Calculated properties

Sn3Zn2Te5 [R-3m], at 2 GPa
functional: DFT-r2SCAN
average volume per atom: 27 Å^3/atom

LaCuAg3Si2 [Amm2]
functional: PET-OMat-S (machine-learned potential)
average volume per atom: 18 Å^3/atom

Ir4 Si1 Zn3 [I4/mmm]
functional: DFT-PBEsol
average volume per atom: 13 Å^3/atom

Al6 In1 P7 [R3m]
functional: DFT-PBEsol
average volume per atom: 21 Å^3/atom

Al1 Fe1 Ge1 [I4mm]
functional: SCAN
average volume per atom: 13 Å^3/atom

At1 Cl2 I1 [P$\bar{1}$]
functional: rVV10
average volume per atom: 35 Å^3/atom

HfS2Br2 [C2/m]
functional: HSE06+D3
average volume per atom: 27 Å^3/atom

Sn2Si5C4Ge3 [R3m]
functional: rev-vdW-DF2
average volume per atom: 17 Å^3/atom

Ta2Sn2S7Se [P3m1], at 1 GPa
functional: r2SCAN+D3(BJ)
average volume per atom: 21 Å^3/atom

ZnHgSeTe [P3m1]
functional: DFT-PBEsol
average volume per atom: 28 Å^3/atom

Be1 O1 [P4$_2$/mnm]
functional: DFT (LDA)
average volume per atom: 7 Å^3/atom
lab value: volume = 6.97 Å³/atom (diffraction)

Ag3 Au1 Se6 [P$\bar{1}$]
functional: DFT-PBEsol
average volume per atom: 22 Å^3/atom

ordered NaTaSe$_{1.5}$S$_{0.5}$ [P3m1], (0001) in-plane biaxial strain of -2%
functional: SevenNet-l3i5 (machine-learned potential)
average volume per atom: 20 Å^3/atom

Co3 Ni1 [P4/mmm]
functional: DFT-r2SCAN
average volume per atom: 11 Å^3/atom

C1 F2 Sc2 [R$\bar{3}$m]
functional: rev-vdW-DF2
average volume per atom: 13 Å^3/atom

InB2N3 [P63/m], at 3 GPa
functional: vdW-DF2
average volume per atom: 11 Å^3/atom